Within DFT (PBEsol), SiZrO4 (P21/c) (at 3 GPa) is found to have an average volume per atom of 9.9 A^3/atom. As measured, SiZrO4 (I41/amd) at ambient pressure has a volume of 10.94 Å³/atom (diffraction).
Within r2SCAN+rVV10, PtMn₃ (Pm3̄m, cubic) (remark: not the ground state; doubtful) is found to have an average volume per atom of 15.0 A^3/atom.
ScAlN2 (P4/mmm) was studied in WC, where its average volume per atom equals 10.0 A^3/atom.
sodium biselenate (P2₁/c, monoclinic) was studied in DFT (PBE), where its average volume per atom equals 13.9 A^3/atom. Experiment gives NaHSeO4 (P21/c) a volume of 13.01 Å³/atom (diffraction).
Ge₂BiSbS₅ (Cm, monoclinic) (-1.5% strain applied along the [001] axis) was studied in PET-OMat-S (machine-learned potential), where its average volume per atom equals 25.3 A^3/atom.
InGa3O6 (R3) (-1.5% uniaxial strain along [0001]) was studied in DFT (PBEsol), where its average volume per atom equals 10.3 A^3/atom.
AlInN₂ (P3m1, trigonal) was studied in DFT (PBEsol), where its average volume per atom equals 12.9 A^3/atom.
Within SevenNet-0 (machine-learned potential), Pb₂Sn₂Se₃Te (P4/mmm, tetragonal) is found to have an average volume per atom of 30.5 A^3/atom.
Ni₂TeCS₂ (P2₁, monoclinic) ((001)-plane biaxial strain: -1%) was studied in DFT (PBE), where its average volume per atom equals 15.7 A^3/atom.
Within DFT (r2SCAN), Ta5V2C6Si (R3m) (+1% biaxial strain in the (0001) plane) is found to have an average volume per atom of 11.5 A^3/atom.
Cu₃Pd₇ (C2, monoclinic) was studied in PET-OMat-S (machine-learned potential), where its average volume per atom equals 14.4 A^3/atom.
GaInPAs (P3m1, trigonal) was studied in GFN1-xTB (tight binding), where its average volume per atom equals 24.4 A^3/atom.
Within PET-OMat-S (machine-learned potential), Ba₃B₂As₄ (P2₁2₁2₁, orthorhombic) is found to have an average volume per atom of 32.6 A^3/atom.
NiMn₂Fe (P4/mmm, tetragonal) was studied in DFT (LDA), where its average volume per atom equals 9.9 A^3/atom.
B2 MoW was studied in DFT (LDA), where its average volume per atom equals 15.3 A^3/atom.
Within GFN1-xTB (tight binding), MoNbS₄ (P6̄m2, hexagonal) (-0.5% strain applied along the [112̄0] axis) is found to have an average volume per atom of 17.0 A^3/atom.